Simulation summary

formula & space group & case & theory & remark & result & experimental value \\
\hline
geikielite (MgTiO3) & R-3 & at 10 GPa & r²SCAN & - & volume 10 A^3/atom & MgTiO3 (R-3) at ambient pressure: volume 10.25 Å³/atom (diffraction) \\
Ta3Fe3S8 & R-3m & on the lattice of Ru3Fe3S8 & GGA-PBEsol & doubtful & total magnetic moment per atom 0.2 μ_B/atom & - \\
ordered CdS0.5Se0.5 & #160 & (0001) in-plane biaxial strain of +1.5% & r²SCAN & without LO-TO splitting & highest Γ-point phonon frequency 259 cm^-1 & - \\
Pb2ZrGeO6 & Pmm2 & - & PBE+D3(BJ) & - & formation enthalpy -2.0 eV/atom & - \\
B1 YS & - & - & GGA-PBEsol & - & compression modulus 105 GPa & bulk modulus 96.95 GPa \\
ordered NiSi0.25Ge0.75 & #11 & (010)-plane biaxial strain: +1.6%, cell clamped out of plane & LDA & - & mean NN distance 2.307 angstrom; shortest center-to-vertex distance in the Ni coordination polyhedron 2.270 angstrom; longest Ni–neighbour distance in the first coordination sphere 2.807 angstrom & - \\
LaNi2P2 & #139 & - & GGA-PBE & - & unit cell dimension a 4.010 angstrom; cell length c 9.653 angstrom; density ρ 6.809 g/cm^3; mean NN distance 2.470 angstrom & a = 4.014, c = 9.647 Å (room-temperature powder XRD) \\
Ti2NbN3 & Immm & +1.5% uniaxial strain along [100] & GGA-PBE & - & unit cell dimension a 3.086 angstrom; unit-cell parameter b 4.304 angstrom; cell length c 9.101 angstrom; density ρ 6.337 g/cm^3; mean NN distance 2.136 angstrom; shortest center-to-vertex distance in the Ti coordination polyhedron 2.127 angstrom & - \\
AgHF2 & #166 & at 8 GPa & PBE+SOC & - & calculated lowest direct bandgap 1.686 eV & - \\
hexagonal WO3 & #191 & - & MACE-MPA-0 (machine-learned potential) & - & arithmetic mean of the Voigt and Reuss shear moduli 97.61 GPa; Young's modulus (Voigt–Reuss–Hill average) 244.2 GPa; total-energy difference E − E_P4/nmm 4.15 meV/atom; ν_VRH 0.251; longitudinal wave speed cL in a polycrystal 6.917 km s⁻¹; polycrystalline transverse sound velocity 3.990 km s⁻¹ & - \\
CsCu3S2 & #164 & under uniaxial strain of -3% in the [1-100] direction & PET-MAD-S 1.6 (machine-learned potential) & - & E_strained − E_unstrained 0.838 meV/atom; axial stress under uniaxial loading (tensile positive) -0.317 GPa & - \\
BiNiO3 & #161 & ferromagnetic order & r²SCAN0 & doubtful & highest spin moment of any atom 1.397 Bohr magnetons & BiNiO3 (P-1): ordered moment 1.76 μB (for Ni, 5 K, neutron powder diffraction) \\
Pb3SiGe4 & P-43m & - & r²SCAN+SOC & - & volume 29 A^3/atom & - \\
CaFe4Al8 & #42 & - & GGA-PBE & - & total magnetic moment per atom 0.0 μ_B/atom & - \\
Ti2GeSi3 & Aem2 & - & r²SCAN & - & formation enthalpy -0.3 eV/atom & - \\
Sc2InN3 & #164 & at 3 GPa & MS2 & - & hole effective mass (harmonic mean over directions) 0.410 m_e & - \\
Li2NbBiO6 & #146 & - & HSE06@PBE & - & calculated lowest direct bandgap 3.027 eV & - \\
VCoSi & #216 & - & MACE-MPA-0 (machine-learned potential) & without LO-TO splitting & highest Γ-point phonon frequency 333 cm^-1 & - \\
As & #194 & - & r²SCAN+D3(BJ) & - & volume 20 A^3/atom & As (R-3m): volume 21.52 Å³/atom (299 K, diffraction) \\
InScO3 & R-3c & - & r²SCAN & - & calculated lowest direct bandgap 2.556 eV & - \\
ordered GaSb0.5As1.5 & #44 & keeping the Ga2AlAs3 lattice & PBEsol+D3(BJ) & - & DOS near EF (about ±0.2 eV) 0.361 states/eV per atom & - \\
Ho3CdNiS7 & #173 & - & GGA-PBE & - & volume 21 A^3/atom & - \\
BaCoGe2 & Pnma & - & GGA-PBE & - & total magnetic moment per atom 0.0 μ_B/atom & - \\
half-Heusler YPdBi & #216 & - & r²SCAN & without LO-TO splitting & highest Γ-point phonon frequency 158 cm^-1 & - \\
Au2Cu & P-3m1 & +1.5% biaxial strain in the (0001) plane, other dimensions held & GGA-PBEsol & - & calculated VBM–CBM gap 0.0 eV & - \\
W2Ni3Co3 & Amm2 & on the lattice of W2Rh3Co3 & GGA-PBE & - & DOS near EF (about ±0.2 eV) 0.879 states/eV per atom; degree of spin polarisation around EF 8.00 %; highest spin moment of any atom 0.362 Bohr magnetons & - \\
Co2PtNi2 & #166 & - & PET-OMat-S (machine-learned potential) & - & volume 12 A^3/atom & - \\
InGaO3 & #148 & (0001)-plane biaxial strain: +2%, cell clamped out of plane & GGA-PBE & - & E_strained − E_unstrained 12.07 meV/atom; direction-averaged in-plane stress σip (positive for tension) 7.981 GPa & - \\
CaHfNi2C2 & #115 & (001) in-plane biaxial strain of -3% & LDA & - & εzz (z normal to the (001) plane) 1.882 % & - \\
ordered InTe0.5S0.5 & #43 & - & GGA-PBE & - & electron effective mass 0.50 m_e & - \\
Sr2ZnH6 & I4/mmm & - & PET-MAD-S 1.6 (machine-learned potential) & without LO-TO splitting & highest Γ-point phonon frequency 1432 cm^-1 & - \\
In2AlP2Sb & I-4m2 & +1.5% biaxial strain in the (001) plane & r²SCAN & - & frequency of the lowest Γ-point optical mode (negative values denote imaginary frequencies) 49.98 cm^-1 & - \\